Computed values

ordered In0.5Al0.5Sb (I-42d) / r2SCAN / Al rms vibrational amplitude per axis at 0 K 5.5 pm / Al rms vibrational amplitude per axis at room temperature 10.9 pm / In rms vibrational amplitude per axis at 0 K 4.3 pm / In rms vibrational amplitude per axis at room temperature 11.8 pm / Sb rms vibrational amplitude per axis at 0 K 4.0 pm / Sb rms vibrational amplitude per axis at room temperature 10.5 pm
CaGaO4B (Ccc2), at T = 600 K / r2SCAN / median MFP of heat-carrying phonons 15 nm / v_median of heat-carrying phonons 2.9 km/s / median relaxation time τ of the heat carriers 4.7 ps
Sc7NCl12 (R-3) / r2SCAN (remark: has imaginary modes; may be too low, without LO-TO splitting) / highest phonon frequency ω_max 485 cm⁻¹
alpha-quartz-type boron orthophosphate / r2SCAN / cell volume per atom 9.6 Å³ per atom [lab value: volume 9.48 Å³/atom (diffraction)]